primitive tetragonal ErRh4B4: theory against experiment

Volume. Calculations give 11.51 Å³/atom with DFT (r2SCAN) and 11.68 Å³/atom with DFT (PBE). Experiment gives 11.48 Å³/atom (diffraction).